Calculated properties

formula, space group, functional, result, experiment
monoclinic Mg3Hf2Nb2S8, #8, HSE06 hybrid DFT, calculated band gap Eg 0.7 eV, -
triclinic CuNbO3F, #2, r2SCAN meta-GGA, atomic volume 12 A^3/atom, volume = 12.44 Å³/atom (diffraction)
L12 NbRu3, -, GGA-PBE, net magnetic moment μ 0.0 Bohr magnetons per atom, -
hexagonal Rb2OsO4, #189, r2SCAN meta-GGA, atomic volume 18 A^3/atom, -